- LiMn2O4 (lithium manganese oxide) [Imma]: r²SCAN largest spin moment on one atom 3.760 μB
- Na2MnGeS4 [I-42m], -2.4% biaxial strain in the (110) plane: GGA-PBEsol largest spin moment on one atom 4.031 μB, energy relative to the unstrained cell 6.362 meV/atom, mean in-plane stress, positive in tension -2.049 GPa
- NaVO2 (sodium vanadium oxide) [C2/m]: LDA+U largest spin moment on one atom 1.765 μB; vs measured: ordered moment = 0.98 μB (powder, for V)
- MnO2 [Fd-3m]: GGA-PBE largest spin moment on one atom 2.544 μB; vs measured: MnO2 (rutile, P42/mnm): ordered moment = 2.34 μB (for Mn, neutron scattering)
- Sr5Fe2V3O14 (strontium iron vanadium oxide) [P-3m1]: r²SCAN largest spin moment on one atom 3.630 μB
- EuNi4C (europium nickel carbide) [P6/mmm]: PBE+U largest spin moment on one atom 6.710 μB
- VBr2 [P-3m1]: LDA (VWN) (remark: not the ground state) largest spin moment on one atom 2.575 μB
- Pb2FeTaO6 (lead iron tantalum oxide) [P4/mmm]: GGA-PBE largest spin moment on one atom 3.518 μB; vs measured: Pb2FeTaO6 (alloy, R3m): ordered moment = 3.08 μB (for Fe, 10 K, neutron powder diffraction)
- Ni2Cr2O7 [C2/m]: PBE+U largest spin moment on one atom 1.770 μB
- LaFeS3 [R3m]: GGA-PBE largest spin moment on one atom 2.763 μB
- ilmenite-type MnSnO3: PBE+U largest spin moment on one atom 4.620 μB
- NiWO4 [P2/c], +1% uniaxial strain along [100]: B3LYP (remark: not the ground state) largest spin moment on one atom 1.686 μB; vs measured: unstrained NiWO4 (P2/c): ordered moment = 2.25 μB (single crystal, for Ni, single-crystal neutron diffraction)
- MnBr2 (manganese bromide), sheet, +1.5% biaxial strain in its plane: r²SCAN0 largest spin moment on one atom 4.628 μB
- MnP-type FeAs, at 10 GPa: GGA-PBE largest spin moment on one atom 0.915 μB; vs measured: FeAs (MnP type, Pnma) at ambient pressure: ordered moment = 0.5 μB (for Fe, double helix magnetic order)
- BaCoPO5 [C2]: r²SCAN largest spin moment on one atom 2.850 μB
- ordered Cd0.5Zn0.5Fe2O4 [Pmmn]: PBE+U largest spin moment on one atom 4.280 μB
- Sc2BiFeO6 (scandium bismuth iron oxide) [Cm], +1% biaxial strain in the (001) plane: GGA-PBEsol largest spin moment on one atom 3.829 μB, energy relative to the unstrained cell 0.586 meV/atom, mean in-plane stress, positive in tension 0.792 GPa
- ordered MnSe0.5Te0.5 [P-6m2], +0.5% biaxial strain in the (11-20) plane: BLYP largest spin moment on one atom 3.933 μB
- CoPd2As (cobalt palladium arsenide) [Pnma]: GGA-PBE largest spin moment on one atom 0.790 μB
- grattarolaite (Fe3PO7), -2.25% biaxial strain in the (0001) plane: GGA-PBE (remark: not the ground state) largest spin moment on one atom 3.956 μB; vs measured: Fe3PO7 (R3m): ordered moment = 4.14 μB (for Fe, at 4.5 K, by neutron diffraction, on a powder)
- Eu-Ag-Bi compound EuAgBi [P6_3/mmc], +2% biaxial strain in the (0001) plane: rSCAN largest spin moment on one atom 6.556 μB
- Li4TiNi3O8 (lithium titanium nickel oxide) [C2/m]: PBE+U largest spin moment on one atom 1.560 μB
- Fe2Cr3CoO8 (iron chromium cobalt oxide) [Cm]: PBE+U largest spin moment on one atom 4.240 μB
- MnCoV2O6 (manganese cobalt vanadium oxide) [R3]: r²SCAN largest spin moment on one atom 4.330 μB
- CuFe2Se4 (copper iron selenide) [Fd-3m]: HSE03 largest spin moment on one atom 1.147 μB
- AgCrSSe [R3m], +0.5% uniaxial strain along [0001]: LDA+U largest spin moment on one atom 3.224 μB
- AuCrO2 [R-3m], on the lattice of AgCrO2: GGA-PBEsol largest spin moment on one atom 2.797 μB
- rutile MnF2 [P42/mnm]: GGA-PBEsol largest spin moment on one atom 4.101 μB; vs measured: ordered moment = 5 μB (rutile, for Mn)
- Zr-Fe-Al compound ZrFe6Al6 [Immm]: GGA-PBE largest spin moment on one atom 1.810 μB
- CuV3O7 (copper vanadium oxide) [R-3]: PBE+U largest spin moment on one atom 0.940 μB
- Ni2B2O5 [P-1]: PBE+U largest spin moment on one atom 1.810 μB
- Li3Fe3TeO8 [R-3m], +1.6% uniaxial strain along [0001], other dimensions held: r²SCAN+rVV10 largest spin moment on one atom 3.836 μB